Computed values

BeMgO₂ [I-42d] by r2SCAN -> elastic constant C13 144.1 GPa, elastic constant C33 167.9 GPa, elastic constant C44 134.0 GPa, Poisson's ratio (Hill) 0.301, longitudinal acoustic velocity (polycrystalline average) 9.407 km s⁻¹, transverse acoustic velocity v_T in polycrystalline form 5.022 km s⁻¹
SrPtTeO₆ [P312] by N12 -> elastic constant C13 60.82 GPa, elastic constant C33 112.4 GPa, elastic constant C44 44.53 GPa, Poisson's ratio (Hill) 0.297, longitudinal acoustic velocity (polycrystalline average) 5.074 km s⁻¹, transverse acoustic velocity v_T in polycrystalline form 2.728 km s⁻¹
Co₄NiCu [P-6] by LDA -> elastic constant C13 146.4 GPa, elastic constant C33 458.8 GPa, elastic constant C44 89.70 GPa, maximum site-projected spin moment 1.614 μB, MAE (positive for easy axis) 0.047 meV atom⁻¹, MAE density (easy axis if positive) 0.736 MJ/m³
SrPdSb₂O₆ [R3] by PBEsol (remark: doubtful: the cell is unstable against strain in DFT) -> elastic constant C13 27.14 GPa, elastic constant C44 6.45 GPa
Sr₂CdH₆ [P-3m1] by LDA -> elastic constant C13 31.46 GPa, elastic constant C33 102.6 GPa, elastic constant C44 43.49 GPa, Poisson's ratio (Hill) 0.219, longitudinal acoustic velocity (polycrystalline average) 4.817 km s⁻¹, transverse acoustic velocity v_T in polycrystalline form 2.890 km s⁻¹
AlTaNi₂ [P4/mmm] by PBEsol -> elastic constant C13 163.0 GPa, elastic constant C33 280.7 GPa, elastic constant C44 134.6 GPa, Poisson's ratio (Hill) 0.315, longitudinal acoustic velocity (polycrystalline average) 5.444 km s⁻¹, transverse acoustic velocity v_T in polycrystalline form 2.832 km s⁻¹
bct Sn [I4/mmm] by r2SCAN -> elastic constant C13 48.79 GPa, elastic constant C33 81.24 GPa, elastic constant C44 6.94 GPa, Poisson's ratio (Hill) 0.398, longitudinal acoustic velocity (polycrystalline average) 3.023 km s⁻¹, transverse acoustic velocity v_T in polycrystalline form 1.246 km s⁻¹ [expt.: Sn (I41/amd): Poisson's ratio 0.34 (polycrystal, rolled), longitudinal speed of sound 3300 m/s (293 K), transverse speed of sound 1.67 km/s (polycrystal, 295 K)]
ordered Cd₀.₈Zn₀.₂S [I-4m2] by PBEsol -> elastic constant C13 57.60 GPa, elastic constant C33 82.05 GPa, elastic constant C44 28.53 GPa, median energy of optical excitations 5.628 eV, Poisson's ratio (Hill) 0.362, longitudinal acoustic velocity (polycrystalline average) 4.380 km s⁻¹
K₂PbTa₂O₇ [I4/mmm] by LDA -> elastic constant C13 58.81 GPa, elastic constant C33 165.2 GPa, elastic constant C44 33.74 GPa, Poisson's ratio (Hill) 0.287, longitudinal acoustic velocity (polycrystalline average) 5.228 km s⁻¹, transverse acoustic velocity v_T in polycrystalline form 2.856 km s⁻¹
Pt₃Ni₄Cu [I4/mmm] by rVV10 -> elastic constant C13 162.9 GPa, elastic constant C33 239.4 GPa, elastic constant C44 105.2 GPa, maximum site-projected spin moment 0.685 μB, MAE (positive for easy axis) 0.280 meV atom⁻¹, MAE density (easy axis if positive) 3.384 MJ/m³
YGaCl6 [R-3] by PBEsol -> elastic constant C13 22.07 GPa, elastic constant C33 62.75 GPa, elastic constant C44 28.36 GPa, Poisson's ratio (Hill) 0.218, longitudinal acoustic velocity (polycrystalline average) 4.042 km s⁻¹, transverse acoustic velocity v_T in polycrystalline form 2.428 km s⁻¹
PtCoNi [P3m1] by r2SCAN -> elastic constant C13 142.1 GPa, elastic constant C33 340.2 GPa, elastic constant C44 38.60 GPa, maximum site-projected spin moment 2.109 μB, Poisson's ratio (Hill) 0.360, longitudinal acoustic velocity (polycrystalline average) 4.847 km s⁻¹
Ba₂NiO₃F [P4/nmm] by r2SCAN -> elastic constant C13 59.77 GPa, elastic constant C33 132.8 GPa, elastic constant C44 33.06 GPa, maximum site-projected spin moment 0.972 μB, Poisson's ratio (Hill) 0.301, longitudinal acoustic velocity (polycrystalline average) 4.932 km s⁻¹
Co3CuAl4 [P3m1] by rVV10 -> elastic constant C13 84.58 GPa, elastic constant C33 188.2 GPa, elastic constant C44 36.74 GPa, maximum site-projected spin moment 1.386 μB, Poisson's ratio (Hill) 0.351, longitudinal acoustic velocity (polycrystalline average) 5.626 km s⁻¹
Rb₂MgCl₂Br₂ [I4/mmm] by optPBE-vdW -> elastic constant C13 11.73 GPa, elastic constant C33 39.66 GPa, elastic constant C44 4.85 GPa, Poisson's ratio (Hill) 0.309, longitudinal acoustic velocity (polycrystalline average) 3.289 km s⁻¹, transverse acoustic velocity v_T in polycrystalline form 1.729 km s⁻¹
AuGaGeSe₄ [I-4] by PBEsol -> elastic constant C13 31.90 GPa, elastic constant C33 61.01 GPa, elastic constant C44 28.15 GPa, Poisson's ratio (Hill) 0.271, longitudinal acoustic velocity (polycrystalline average) 3.248 km s⁻¹, transverse acoustic velocity v_T in polycrystalline form 1.820 km s⁻¹